Computed values

At the HSE06 level, monoclinic AgAlS$_{2}$O$_{8}$ [#12] shows an atomic volume of 12.9 Å³ per atom.
At the PBEsol level, a neutral silver vacancy (VAg) (site 1 of 2) in tetragonal Ag$_{3}$Sn [#139] (Ag-rich limit, 32-atom supercell) shows an E$_{form}$ of 0.37 eV.
At the r²SCAN+D3(BJ)-ATM level, the orthorhombic Au$_{4}$CuGa (010) surface [#65] (film 16.3 angstroms in thickness) shows a surface energy γ of 1.06 J/m².
According to rev-vdW-DF2, a neutral tellurium self-interstitial ($\mathrm{Te_{i}}$) in rhombohedral NaZr$_{2}$AsTe$_{2}$ [#166] (24-site supercell, all Δμ = 0 relative to the elemental phases) (remark: doubtful: it includes the strain energy of another functional's geometry) has an E$_{form}$ of 2.63 eV.
According to PBEsol, tetragonal HfRh$_{2}$Cu [#123] has a density of states within about 0.4 eV of the Fermi energy of 0.828 states/eV per atom.
According to r²SCAN+SOC, a neutral Pd vacancy (11-fold site) in Pd5AuAs [P4/mmm] (28-atom cell, from the pure elements) (remark: doubtful: it includes the strain energy of another functional's geometry) has an E$_{form}$ of 1.11 eV.
According to r2SCAN, In substituting for Al in Pd2CuAl4 [P4/mmm] (1 in 16) has an a of 4.240 Å, a c lattice constant of 5.982 Å, an average distance from the dopant site to its 12 nearest neighbors of 2.864 Å and a volumetric strain based on volume per atom of 1.705 %.
According to PBEsol, the cubic Co$_{4}$AgSe$_{8}$ (001) surface [#216] (film 5.0 angstroms in thickness) has an E$_{vac}$ − E$_{F}$ of 4.95 eV.
According to PET-MAD-S 1.6+D3(BJ) (machine-learned potential), rhombohedral RaGa$_{2}$Br$_{6}$ [#146] (remark: without LO-TO splitting) has a top zone-centre optical mode of 308 1/cm.
According to HSE06, neutral aluminum on the silicon site (AlSi) in trigonal RuAl$_{6}$Si$_{2}$ [#157] (periodic cell with 27 atoms) has a density of states within about 0.4 eV of the Fermi energy of 0.253 states/eV per atom.
At the PBEsol level, the (010) surface of HfTi7N4 [Imm2] (3.5 Å film) shows an E$_{vac}$ − E$_{F}$ of 3.78 eV.
At the PBEsol level, the (100) surface of Zn5S3Se2 [Imm2] (3.9 Å film) shows an E$_{vac}$ − E$_{VBM}$ of 5.96 eV.
According to r²SCAN+rVV10, a neutral platinum vacancy (VPt) (next to 4 Pt and 8 Zn) in monoclinic RhPt$_{5}$Zn$_{6}$ [#10] (periodic cell with 24 atoms) has a density of states within about 0.4 eV of the Fermi energy of 0.264 states/eV per atom.
At the SevenNet-0+D3(BJ) (machine-learned potential) level, LiNbO3-type magnesium metatitanate [#161] shows a bulk modulus K of 163 GPa. When MgTiO3 (R-3) is measured, the bulk modulus is 161 GPa (single crystal, high-pressure single-crystal X-ray diffraction).
At the r2SCAN level, a neutral nitrogen vacancy (VN) in trigonal Ti$_{3}$SiCN [#164] (periodic cell with 48 atoms) shows a mean outward displacement of first-shell atoms from the defect site of 0.050 Å and a max. displacement of host atoms of 0.068 Å.
At the PBEsol level, the tetragonal Zr$_{3}$Ti$_{2}$N$_{5}$ (001) surface [#139] (film 11.1 angstroms in thickness) shows a surface energy γ of 1.32 J/m².
According to HSE12s, the orthorhombic Zr$_{2}$Ru$_{3}$PdSi$_{3}$ (010) surface [#38] (film 16.3 angstroms in thickness) has an E$_{vac}$ − E$_{F}$ of 3.73 eV.
At the r2SCAN level, sulfur substituting for oxygen (SO) (next to 1 Cr) in orthorhombic CrIn$_{2}$SbO$_{8}$ [#65] (1 in every 16 substituted) shows a cell spin magnetic moment of 2 Bohr magnetons and a highest spin moment of any atom of 1.428 Bohr magnetons.
At the LDA level, a sheet of orthorhombic titanium trisulfide [#63] (2 layers thick) shows a CBM depth below vacuum of 5.22 eV.
According to r2SCAN, Zr6C3O2 [C2/m] has a bulk modulus K of 192 GPa.
According to HSE06, the (0001) surface of hexagonal LaH3O3 [P63/m] (9.5 Å film) has an E$_{vac}$ − E$_{VBM}$ of 6.44 eV.
According to MACE-MPA-0 (machine-learned potential), Zn substituting for Cu (9-fold site) in Sc3Cu4Sn2 [P31m] (1 in 12) has a ΔE$_{sub}$ of -0.25 eV.
At the TASK level, cadmium substituting for aluminum (CdAl) in gadolinium aluminate perovskite (25% Cd doping) shows a cell spin magnetic moment of 29 Bohr magnetons and a highest spin moment of any atom of 6.748 Bohr magnetons.
According to BLYP, Li substituting for Cu in a sheet of CuGeO3 (1 in 6) (remark: doubtful: it includes the strain energy of another functional's geometry) has a ΔE$_{sub}$ of -2.62 eV.
At the vdW-DF2 level, the tetragonal Au$_{4}$Cu$_{4}$Sn (001) surface [#87] (film 6.5 angstroms in thickness) (remark: doubtful) shows a density of states within about 0.2 eV of the Fermi energy of 0.436 states/eV per atom.
According to r²SCAN+D3(BJ)-ATM, the hexagonal V$_{4}$AuC$_{2}$S (11$\bar{2}$0) surface [#187] (film 7.5 angstroms in thickness) has a surface energy γ of 2.52 J/m².
At the PBEsol level, the tetragonal SrCuGaN (100) surface [#129] (film 15.0 angstroms in thickness) shows an E$_{vac}$ − E$_{F}$ of 2.85 eV.
At the r2SCAN level, phosphorus substituting for sulfur (PS) (next to 2 Hg and 2 Zn) in monoclinic HgZn$_{5}$S$_{3}$Se$_{3}$ [#6] (1 in every 6 substituted) shows a theoretical widest gap in the density of states around E$_{F}$ of 1.390 eV and a theoretical energy of the lowest unoccupied state relative to the highest occupied state of 0.000 eV.
According to r2SCAN, a neutral platinum vacancy (VPt) in rhombohedral PtNiPb$_{2}$O$_{6}$ [#146] (40-site supercell, all Δμ = 0 relative to the elemental phases) (remark: not the ground state) has an E$_{form}$ of 1.18 eV.
According to HSE06, manganese substituting for titanium (MnTi) in tetragonal Ti$_{2}$In [#139] (1 in every 18 substituted) has a density of states within about 0.4 eV of the Fermi energy of 0.497 states/eV per atom.
At the HSE06 level, tetragonal Sc$_{3}$GeN [#127] (remark: doubtful: it includes the strain energy of another functional's geometry) shows an E$_{f}$ of -1.25 eV/atom.
At the PBEsol level, orthorhombic WMo$_{4}$Ge$_{10}$ [#69] shows an E$_{f}$ of -0.20 eV/atom.